Calculated properties

Compound & Symmetry & System & experiment & Functional & Remark & Result \\
\hline
trigonal NiCo2Hf3Si3 & P3m1, trigonal & (11-20) face, film thickness 7.9 Å & - & hybrid DFT (HSE06) & doubtful: it includes the strain energy of another functional's geometry & specific surface energy 1.92 J/m2 \\
monoclinic Y2CaSe4 & P2/m, monoclinic & - & - & hybrid DFT (HSE06) & - & computed maximum gap around the Fermi energy 1.983 eV; computed gap between the highest occupied and lowest unoccupied levels 1.983 eV \\
rhombohedral Cu2Pt3 & R-3m, rhombohedral & (10-11) face, film thickness 9.4 Å & - & PET-MAD-S 1.6 (machine-learned potential) & - & specific surface energy 2.14 J/m2 \\
orthorhombic PtTe5 & Cmmm, orthorhombic & Sb-for-Pt substitution (SbPt), 1 of 6 replaced & - & DFT-PBEsol & doubtful & N(E) within ~0.4 eV of E_F 0.395 states/eV per atom \\
triclinic PdSiGe2P2 & P1, triclinic & - & - & DFT (r2SCAN) & - & crystal density 5.203 g/cc; nearest-neighbor distance averaged over all atoms 2.337 Å; a-axis length 4.963 Å; lattice parameter b 5.652 Å; lattice constant c 8.225 Å; mean separation ⟨d⟩ between silicon and its 4 closest neighbors 2.379 Å \\
GaAlAsSb & Pmc21 & - & - & DFT-PBEsol & - & computed lowest direct band-gap energy E_dir 0.187 eV \\
cubic RhKRb2F6 & Fm-3m, cubic & - & volume 17.48 Å³/atom (diffraction) & r²SCAN+D3(BJ) & - & volume 17.4 A^3/atom \\
triclinic IrPd3Ca6Sr4 & P1, triclinic & - & - & PET-MAD-S 1.6 (machine-learned potential) & - & bulk modulus B 26 GPa \\
trigonal Ac2NOCl & P3m1, trigonal & - & - & hybrid DFT (HSE06) & - & computed maximum gap around the Fermi energy 2.726 eV; computed gap between the highest occupied and lowest unoccupied levels 2.726 eV \\
trigonal ordered AlP0.25As0.75 & P3m1, trigonal & (11-20) face, film thickness 7.9 Å & - & r²SCAN+rVV10 & - & computed lowest direct band-gap energy E_dir 2.114 eV \\
orthorhombic ordered In0.25Ga0.5Al0.25As & Pmm2, orthorhombic & Si-for-Ga substitution (SiGa) (site 1 of 2), 1 of 8 replaced & - & DFT (r2SCAN) & doubtful & ΔE_sub 1.67 eV \\
orthorhombic Sn2PbTe3 & Immm, orthorhombic & (100) face, film thickness 6.7 Å & - & DFT (r2SCAN) & - & computed E_gap 0.00 eV \\
monoclinic Al8CuRh2 & C2/m, monoclinic & (010) face, film thickness 13.6 Å & - & hybrid DFT (HSE06) & - & work function φ 4.34 eV \\
A15 IrNb3 & - & Sb-for-Ir substitution (SbIr), 12.5% Sb-doped & - & DFT-PBEsol & - & N(E) within ~0.4 eV of E_F 0.800 states/eV per atom \\
monoclinic TiCsTe2 & C2/c, monoclinic & - & - & r²SCAN+rVV10 & - & volume 40.7 A^3/atom \\
SrCuGe & P-6m2 & - & - & hybrid DFT (HSE06) & doubtful & N(E) within ~0.4 eV of E_F 0.434 states/eV per atom \\